{"formula": "ZrNb5CN5", "sg": "P4mm", "case": "+1.6% uniaxial strain along [001]", "xc": "DFT-PBEsol", "volume [Å³ per atom]": 10.9}
{"formula": "alpha-tungsten(VI) oxide", "sg": "P4/nmm", "xc": "DFT-PBE", "volume [Å³ per atom]": 14.3, "expt.": "volume 13.83 Å³/atom (diffraction)"}
{"formula": "GeSnSi4N8", "sg": "P1", "case": "+2.4% [100] uniaxial strain, lateral dimensions fixed", "xc": "GFN1-xTB (tight binding)", "mean electron mass [electron masses]": 0.71}
{"formula": "AuCo4In3", "sg": "P-6m2", "case": "P = 5 GPa", "xc": "DFT-PBEsol", "net moment [μB per atom]": 0.83}
{"formula": "Al2PAs", "sg": "R-3m", "xc": "revPBE+D3(BJ)", "volume [Å³ per atom]": 16.2}
{"formula": "Ti5Al2C3 MAX phase", "case": "(0001) plane strained biaxially by +1.5%", "xc": "DFT-r2SCAN", "computed band gap [eV]": 0.00}
{"formula": "AuInSe2", "sg": "I4/mcm", "xc": "SCAN", "remark": "doubtful: it includes the strain energy of another functional's geometry", "energy of formation [eV per atom]": 0.02}
{"formula": "AgTiAl2", "sg": "P-6m2", "case": "lattice parameters set to AgCuAl2 values", "xc": "DFT-r2SCAN", "density of states within about 0.2 eV of the Fermi level [states/eV per atom]": 0.464, "mean Fermi velocity [10⁵ m/s]": 4.212}